Computed values

Calculations on Sb10Te3 (space group R-3m) (+1.5% biaxial strain in the (0001) plane) with PBEsol yield a lattice parameter along the a axis of 4.381 Å, a length of lattice vector c of 72.45 Å, a D_calc of 6.622 g/cm^3, a mean nearest-neighbor separation of 2.987 Å, a shortest Te–X distance (X in the first shell) of 3.027 Å and a distance from tellurium to the furthest atom in its first coordination sphere of 3.394 Å. In experiments on unstrained Sb10Te3 (R-3m), a = 4.289, c = 75.51 Å (293 K, diffraction).